DFT results

At the DD-PBE0 level, cubic K2TeBr6 (uniaxial [001] strain of -2%) shows a calculated smallest direct gap of 3.678 eV.
At the HSE06 level, CuIn4AlTe8 (P-42m) (on the lattice of CuGa4AlTe8) shows a calculated smallest direct gap of 0.491 eV.
According to M06-SX, Cd6S5Te (R3) (under 3 GPa pressure) has a calculated smallest direct gap of 2.074 eV.
According to MGGAC, Bi3SbS2Te4 (R3m) (-2.4% (0001) biaxial strain) has a calculated smallest direct gap of 1.314 eV.
At the HSE06 level, ZnHg2S2Se (Cmc2_1) shows a calculated smallest direct gap of 1.050 eV.
At the LDA level, β-Li3N (P63/mmc) shows a calculated smallest direct gap of 2.114 eV.
At the HSE06+D3 level, C6H6N4O2 (P-1) (-3% (001) biaxial strain) shows a calculated smallest direct gap of 3.998 eV, an energy relative to the unstrained cell of 1.958 meV/atom and a mean in-plane stress, positive in tension of -0.849 GPa.
According to MS2, LaYO3 (P-6m2) (-1.6% (0001) biaxial strain) has a calculated smallest direct gap of 2.365 eV.
At the LDA level, delafossite GaCuO2 (R-3m) shows a calculated smallest direct gap of 1.703 eV. When GaCuO2 (Pna21) is measured, the band gap is 1.47 eV (powder, diffuse reflectance absorption edge).
According to HSE06, BaSiH6 (Fm-3m) has a calculated smallest direct gap of 4.233 eV.
At the HSE12 level, Bi2O2Te (I4/mmm) (remark: doubtful) shows a calculated smallest direct gap of 1.950 eV.
According to HSE06+D3, CHN5O3 (Cc) (uniaxial [001] strain of -2.4%) has a calculated smallest direct gap of 4.867 eV.
According to HSE06+D3(BJ), Pt5PdS12 (C2/m) (+1.6% strain along [100], no Poisson relaxation) has a calculated smallest direct gap of 1.353 eV and a hole mass (harmonic mean over directions) of 1.295 m_e.
According to rev-vdW-DF2, Sn2PtS3Se3 (P3m1) (-0.8% biaxial strain in the (0001) plane) (remark: doubtful: the gap is so narrow that the bands may be crossed or inverted) has a calculated smallest direct gap of 0.979 eV.
At the PBE0-1/3 level, Li3AsO4 (P-43n) shows a calculated smallest direct gap of 7.639 eV and a median energy of the optical transitions of 14.03 eV.
According to DD-PBE0, LaSiNbO6 (P-31c) has a calculated smallest direct gap of 5.495 eV.